Task: estimate the PBE result for C substituting for N (next to 4 Ga) in Ga2AlN3 (P3m1) (under +4.5% of biaxial strain in the (0001) plane ({111} on the underlying cubic axes), 1 in 12) (remark: doubtful: the moment doesn't fit the electron count, so bands are partly filled on this k-mesh).
Answer: calculated maximum bandgap in the neighbourhood of the Fermi energy 1.637 eV and calculated highest occupied to lowest unoccupied eigenvalue gap 0.000 eV
In the lab, Ga2AlN3 (alloy, P63mc) shows a band gap of 4.09 eV (film, photoluminescence peak).

Q: What does HSE06 give for a P dopant on a S site in CaBe2CS (P3m1) (under +1.2% of biaxial strain in the (0001) plane (on the ordered crystal's own axes), 1 in 6)?
A: The calculated maximum bandgap in the neighbourhood of the Fermi energy is 1.768 eV and the calculated highest occupied to lowest unoccupied eigenvalue gap is 0.000 eV.

Q: What does PBEsol give for a (100) slab of ZrMoIr2Si2 (Pmn21) (5.7 Å film)?
A: The DOS within ~0.2 eV of E_F is 0.801 states/eV per atom.

Q: What does PBE give for a (110) slab of niobium arsenide (NbAs) (I41md) (4.9 Å film) (remark: doubtful: it includes the strain energy of another functional's geometry)?
A: The surface energy γ is 1.44 J/m2.

Q: What does vdW-DF-C09 give for a neutral missing O atom (site 1 of 4) in ordered Sn0.75Ge0.25O2 (Pmmm) (24-atom cell, from the pure elements)?
A: The defect formation energy is 3.67 eV.

Q: What does SevenNet-0+D3(BJ) (machine-learned potential) give for B2PN (Cm)?
A: The volume per atom is 8.2 Å³/atom.

Q: What does GLLB-SC give for a (11-20) slab of Ga2CS (R3m) (5.3 Å film)?
A: The calculated energy gap is 1.86 eV.

Task: estimate the PBEsol result for neutral Mo on the W site in TaWMo2N4 (P3m1) (32-atom cell).
Answer: DOS within ~0.4 eV of E_F 0.679 states/eV per atom

Task: estimate the MACE-MPA-0 (machine-learned potential) result for a neutral Zr-on-Sn antisite (site 2 of 3) in Hf2ZrSn3N8 (P1) (28-atom cell, from the pure elements).
Answer: defect formation energy -3.74 eV

Task: estimate the r²SCAN result for BaEuO2 (P4/mmm) (remark: doubtful).
Answer: DOS within ~0.4 eV of E_F 0.404 states/eV per atom and spin polarization ratio near the Fermi energy 82.16 %

Q: What does LDA give for a (10-10) thin film of PtCrSb2 (about 7 Å thick, with P for the outermost Sb)?
A: The DOS within ~0.2 eV of E_F is 0.652 states/eV per atom, the spin polarization ratio near the Fermi energy is 19.69 % and the largest local magnetic moment (spin contribution) is 2.844 μ_B.

Task: estimate the r²SCAN result for orthorhombic iridium monosilicide.
Answer: DOS within ~0.2 eV of E_F 0.366 states/eV per atom

Task: estimate the LDA result for Hf4TiCN4 (Cm).
Answer: DOS within ~0.4 eV of E_F 0.293 states/eV per atom

Q: What does PBE+D3(BJ) give for a neutral Sb vacancy in Al8P4Sb3As (R3m) (32-atom cell) (remark: doubtful)?
A: The net spin magnetic moment per cell is 0.333 μ_B and the largest local magnetic moment (spin contribution) is 0.111 μ_B.

Task: estimate the MACE-MPA-0 (machine-learned potential) result for Ge3Sn2SiN8 (Pm).
Answer: volume per atom 13.7 Å³/atom

Task: estimate the r²SCAN result for SnSi2GeO8 (C2).
Answer: E_f -2.29 eV/atom

Q: What does PBE0@PBE give for a sheet of HfSSe (P3m1) (3 layers) (remark: doubtful: the k-mesh, or the interpolation on it, may be too coarse)?
A: The valence band maximum below the vacuum level is 6.44 eV.

Q: What does PBE+D3 give for a (100) slab of AlBP2 (C2/m) (5.9 Å film)?
A: The work function Φ is 5.03 eV.

Q: What does PBEsol give for the (010) surface of Ag2CuSn (P21/m) (4.6 Å film)?
A: The DOS within ~0.2 eV of E_F is 0.519 states/eV per atom.

Task: estimate the PET-OMat-S (machine-learned potential) result for a (10-10) slab of rubidium graphite (RbC8) (P6/mmm) (12.8 Å film).
Answer: surface energy γ 2.47 J/m2

Q: What does PBEsol give for La substituting for Sm in SmO (Fm-3m) (25% La)?
A: The unit-cell edge length a is 4.986 Å, the average distance from the dopant site to its 6 nearest neighbors is 2.493 Å and the relative change in mean atomic volume is 2.607 %.

Q: What does r²SCAN give for a (10-10) slab of fully lithiated graphite (LiC6) (7.5 Å film)?
A: The surface energy γ is 3.97 J/m2.

Q: What does PBEsol give for the (11-20) surface of Cs2TiPCl (P-6m2) (8.5 Å film)?
A: The surface energy γ is -0.05 J/m2.

Q: What does PBEsol give for CrSb2 (Pnnm)?
A: The DOS within ~0.2 eV of E_F is 0.557 states/eV per atom, the spin polarization ratio near the Fermi energy is -92.50 % and the largest local magnetic moment (spin contribution) is 2.009 μ_B.
Measurements on it find an ordered moment of 1.94 μB (marcasite, for Cr, neutron diffraction).